DFT results

With r2SCAN meta-GGA, we obtain for tetragonal NaK3Cs2O2Te [P-4m2, No. 115] a ρ_calc of 2.922 g/cm3, an average nearest-neighbor distance of 2.717 Å, a lattice parameter along the a axis of 5.686 Å, a c of 9.944 Å and an average of the 2 shortest interatomic distances from the Na site of 2.169 Å.
Calculations on orthorhombic NbLuSr2O6 [Amm2, No. 38] with DFT-LDA yield a ρ_calc of 6.506 g/cm3, an average nearest-neighbor distance of 2.068 Å, a lattice parameter along the a axis of 7.987 Å, a unit cell dimension b of 5.829 Å, a c of 5.911 Å and an average of the 6 shortest interatomic distances from the Lu site of 2.104 Å.
With rev-vdW-DF2, we obtain for hexagonal NiBN2 [P-6m2, No. 187] a ρ_calc of 3.594 g/cm3, an average nearest-neighbor distance of 1.639 Å, a lattice parameter along the a axis of 2.838 Å, a c of 6.459 Å and an average of the 3 shortest interatomic distances from the Ni site of 1.639 Å.
With DFT-LDA, we obtain for tetragonal YSiGeNbS8 [I-4m2, No. 119] a ρ_calc of 3.557 g/cm3, an average nearest-neighbor distance of 2.239 Å, a lattice parameter along the a axis of 8.250 Å, a c of 7.395 Å and a mean first-shell distance at the S site of 2.163 Å.
Calculations on orthorhombic Al2InSb3 [Imm2, No. 44] with DFT (PBE) yield a ρ_calc of 4.611 g/cm3, an average nearest-neighbor distance of 2.718 Å, a lattice parameter along the a axis of 4.495 Å, a unit cell dimension b of 13.47 Å, a c of 6.354 Å and an average of the 4 shortest interatomic distances from the Sb site of 2.753 Å.
Calculations on orthorhombic Al2In4P5As [Pmm2, No. 25] with DFT (PBEsol) yield a ρ_calc of 4.281 g/cm3, an average nearest-neighbor distance of 2.471 Å, a lattice parameter along the a axis of 4.077 Å, a unit cell dimension b of 4.085 Å, a c of 17.31 Å and an average of the 4 shortest interatomic distances from the In site of 2.544 Å.
With DFT (PBE), we obtain for Sc3GaO6 [R32] (R32 order with 38% unlike pairs) a ρ_calc of 4.339 g/cm3, an average nearest-neighbor distance of 2.035 Å, a lattice parameter along the a axis of 5.293 Å and a c of 28.45 Å.
With DFT (PBE), we obtain for tetragonal HfMgN2 [I-42d, No. 122] a ρ_calc of 6.725 g/cm3, an average nearest-neighbor distance of 2.081 Å, a lattice parameter along the a axis of 4.850 Å, a c of 9.690 Å and an average of the 4 shortest interatomic distances from the Hf site of 2.062 Å.
Experiment gives Cs2TeCl6 (Fm-3m) a density of 3.501 g/cm³ (K2PtCl6 type, 298 K, pycnometry in toluene) and a = 10.445 Å. With DFT (PBEsol), we obtain for vacancy-ordered double perovskite Cs2TeCl6 [Fm-3m, No. 225] a ρ_calc of 3.545 g/cm3, an average nearest-neighbor distance of 2.806 Å, a lattice parameter along the a axis of 10.43 Å and a mean first-shell distance at the Cl site of 2.554 Å.
Experiment gives Ag2O (Pn-3m) a density of 7.14 g/cm³ (cubic, 289.65 K) and a = 4.72 Å (cubic, 298 K). With r2SCAN meta-GGA, we obtain for cuprite-type Ag2O a ρ_calc of 7.163 g/cm3, an average nearest-neighbor distance of 2.059 Å, a lattice parameter along the a axis of 4.754 Å and an average of the 2 shortest interatomic distances from the Ag site of 2.059 Å.
Calculations on CaCu2P2 [I4/mmm] with r2SCAN meta-GGA yield a ρ_calc of 4.898 g/cm3, an average nearest-neighbor distance of 2.482 Å, a lattice parameter along the a axis of 4.000 Å, a c of 9.707 Å and an average of the 4 shortest interatomic distances from the Cu site of 2.372 Å.
When Ni (fcc, Fm-3m) is measured, the density is 8.908 g/cm³. Calculations on cubic Ni [Fd-3m, No. 227] with DFT-LDA (remark: doubtful) yield a ρ_calc of 9.245 g/cm3.